Computed values

1. TlZrTe2 in P-3m1: DFT (r2SCAN) net spin moment 0.0 μ_B/atom
2. Zn$_5$Sr in Pnma: DFT (r2SCAN) formation enthalpy -0.3 eV per atom
3. pseudobrookite-type TiAl$_2$O$_5$, nickel in an interstitial position (Ni$_{\mathrm{i}}$): the study of a defect in HSE06 (with r2SCAN's lattice and size correction) donor level below the CBM (HSE06) 0.42 eV, HSE06 trap depth of the deepest defect level, relative to the nearest band edge 2.12 eV
4. Al$_4$PbCaO$_8$ in Imm2: DFT (r2SCAN) density 4.46 g cm⁻³, ΔE vs. competing phases 24 meV/atom, cohesive energy per atom 6.00 eV per atom
5. MgAl2O4 in Imma: DFT (r2SCAN) formation enthalpy -3.2 eV per atom [experiment: MgAl2O4 (Fd-3m): formation enthalpy = -2299 kJ/mol, or -3.404 eV/atom (298 K, NIST-JANAF thermochemical tables)]
6. TlNbHf$_2$ in P4/mmm, face: (0 0 1): DFT (r2SCAN) surface energy of the most stable (001) termination 0.66 J/m^2, work function of the most stable (001) termination 3.60 eV
7. PtZn$_{15}$O$_{16}$ in Cm: r2SCANh formation enthalpy -1.5 eV per atom
8. Re$_4$As$_5$S$_4$ in F$\bar{4}$3m: DFT (r2SCAN) shear modulus μ 60 GPa, modulus of elasticity 150 GPa